Computed values

Cs$_{2}$LiS$_{4}$V in Fddd | MACE-MPA-0 (machine-learned potential) | volume 33 Å³/atom; vs measured: volume 29.98 Å³/atom (diffraction)
C49 Si$_{2}$Ti, +1% axial strain in the [010] direction | PBE | longest distance from Ti to its first shell of neighbours 2.841 Å | mean transverse strain -0.158 %
CoCu$_{2}$MnO$_{4}$ in I-4m2, under biaxial strain of -1% in the (001) plane | PBEsol | strain normal to the (001) plane 1.521 %
PbS$_{3}$Si in R3c, +1% axial strain in the [0001] direction | PET-OMat-S (machine-learned potential) | energy relative to the unstrained cell 0.084 meV/atom | uniaxial stress, positive in tension 0.124 GPa
NbS$_{2}$Se$_{2}$W in P-6m2, pressure: 1.5 GPa | PBE+D3(BJ) | lattice constant a 3.256 Å | lattice constant c 12.19 Å | density 7.402 g/cm³ | mean distance to the nearest neighbour 2.493 Å | shortest distance from S to its first shell of neighbours 2.428 Å | longest distance from S to its first shell of neighbours 2.428 Å
SiGe in Pmma, +1% biaxial strain in the (001) plane, other dimensions held | GFN1-xTB (tight binding) (remark: without LO-TO splitting) | highest zone-center phonon frequency 415 cm-1; vs measured: Si0.5Ge0.5 (diamond-type random alloy, Fd-3m): highest zone-centre phonon 490 cm⁻¹ (film, 300 K, Raman scattering)
SiTi$_{2}$ in R-3m | PBE | lattice constant a 3.576 Å | lattice constant c 14.17 Å | density 3.929 g/cm³ | mean distance to the nearest neighbour 2.474 Å
MgNiO2 in R-3m | r²SCAN (remark: without LO-TO splitting) | highest zone-center phonon frequency 567 cm-1
BaMnNbP$_{2}$ in I-4m2 | SevenNet-0 (machine-learned potential) | formation energy -0.7 eV/atom
FeMgO$_{2}$ in R-3m, (0001) in-plane biaxial strain of +1.6%, no out-of-plane cell relaxation | PBEsol | density of states within about 0.2 eV of the Fermi level 0.443 states/eV per atom | mean Fermi velocity 2.051 10⁵ m/s | spin polarisation near the Fermi level -100 % | largest spin moment on one atom 3.488 μB | energy relative to the unstrained cell 5.257 meV/atom | mean in-plane stress, positive in tension 6.059 GPa
AgCuS$_{3}$Th in Cmcm, with the lattice vectors of KThCuS$_{3}$ | r²SCAN (remark: without LO-TO splitting) | highest zone-center phonon frequency 310 cm-1
zinc blende Sn$_{0.5}$Ge$_{0.5}$, +1% axial strain in the [111] direction | GFN1-xTB (tight binding) | volume 28 Å³/atom
MoSe$_{6}$Te$_{2}$W$_{3}$ in Pmm2, +1% axial strain in the [001] direction | PBEsol (remark: doubtful) | hole mass (harmonic mean over directions) 0.997 m_e
ordered SnS$_{0.5}$Se$_{0.5}$ in R-3m | PET-MAD-S 1.6 (machine-learned potential) | volume 26 Å³/atom
TiV2WN4 in Pmm2, +0.8% biaxial strain in the (001) plane | GFN1-xTB (tight binding) | volume 8 Å³/atom
monoclinic Cd4SSeTe2 in #6, -2.4% (001) biaxial strain | PET-OMAD-S (machine-learned potential) | volume 30 Å³/atom